## YLiTe2 (No. 141)
MACE-MPA-0+D3(BJ) (machine-learned potential) results
Hill shear modulus: 26.58 GPa
polycrystalline Young's modulus (Hill): 64.85 GPa
C11: 112.8 GPa
C12: 14.00 GPa
C13: 11.54 GPa
C33: 61.47 GPa

## Ca2BaSiO5 (No. 111)
PBEsol results
remark: doubtful
mh* (harmonic average over directions): 0.843 m0

## copper gallium disulfide (No. 166)
SCAN results
mh* (harmonic average over directions): 0.649 m0
experiment: CuGaS2 (I-42d): hole mass 0.69 m_e (single crystal, Hall-effect analysis)

## Al5As4Sb (I-4m2)
PET-OMat-S+D3(BJ) (machine-learned potential) results
formation enthalpy: -0.32 eV atom⁻¹

## PtNiW2 (No. 47)
MACE-MPA-0 (machine-learned potential) results
remark: without LO-TO splitting
ω_max(Γ): 178 cm⁻¹

## Rb2KCl3 (P-3m1)
PBEsol results
θD from the mean sound velocity: 189.3 K

## SnBa2OS3 (No. 71)
MACE-MPA-0 (machine-learned potential) results
formation enthalpy: -1.59 eV atom⁻¹

## LaSc2AlN4 (Pmmm), on the lattice of YSc2AlN4
PBEsol results
density of states N(E) averaged over approximately EF ± 0.2 eV: 0.176 states/eV per atom

## CsPbInCl6 (P312), -2.4% uniaxial strain along [11-20]
r2SCAN results
calculated direct band gap: 4.088 eV

## Sr3NF3 (No. 221)
LDA results
lowest zone-centre optic mode frequency (negative when imaginary): 80.88 cm⁻¹
refractive index difference ne − no: 0.000

## Ga2PdPtTi2 (No. 187), under 12 GPa
HSE06 results
density of states N(E) averaged over approximately EF ± 0.2 eV: 0.385 states/eV per atom

## AgCoBa2C (No. 123)
HSE06 results
remark: without LO-TO splitting
ω_max(Γ): 591 cm⁻¹

## Hf3Sn (Pm-3m), on the lattice of Ti3Sn
r2SCAN-L results
density of states N(E) averaged over approximately EF ± 0.2 eV: 0.880 states/eV per atom
Fermi velocity averaged over the Fermi surface: 3.677 10⁵ m/s

## B3 beryllium sulphide
HSE06 results
calculated bandgap: 4.10 eV
experiment: band gap 5.5 eV

## Lu3AsS2 (No. 164)
PBEsol results
C33: 154.1 GPa
C44: 88.84 GPa
ħω_p (directional average): 5.231 eV
intraband plasma frequency ωp (E ∥ ab): 5.438 eV
c-axis Drude plasma frequency: 4.791 eV
direction-averaged ρλ: 14.77 10⁻¹⁶ Ω m²

## copper, shear strain of +1.8% between the [001] and [110] directions
PBEsol results
electron-phonon coupling constant λ: 0.120
electron mean free path at 300 K: 40.87 nm
experiment: unstrained Cu (Fm-3m): electron–phonon coupling constant 0.08 (femtosecond pump-probe reflectivity)

## ZnCuSr2 (No. 160), uniaxial [11-20] strain of +3.6%, laterally clamped
rVV10 results
density of states N(E) averaged over approximately EF ± 0.2 eV: 0.677 states/eV per atom
Fermi velocity averaged over the Fermi surface: 5.019 10⁵ m/s

## Zr2Y4CN5 (No. 12)
HSE06 results
formation enthalpy: -1.61 eV atom⁻¹

## EuMg2As2 (No. 164), biaxial ε∥ = -1%, (0001) plane
HSE06 results
lowest zone-centre optic mode frequency (negative when imaginary): 95.79 cm⁻¹

## CaCd2ZnSe4 (R3m), at 1 GPa
DSH+SOC results
calculated direct band gap: 2.243 eV

## In4KI5 (No. 87)
r2SCAN+rVV10 results
electron effective mass: 0.34 m0

## NbO (Pm-3m), +2% biaxial strain in the (110) plane
PBEsol results
lowest zone-centre optic mode frequency (negative when imaginary): 138.9 cm⁻¹

## Ga2Ba3O6 (No. 139)
PBEsol results
total (electronic + ionic) dielectric constant: 19.4

## ordered In1.5Al0.5Te3 (No. 8)
r2SCAN+D3(BJ) results
remark: without LO-TO splitting
ω_max(Γ): 380 cm⁻¹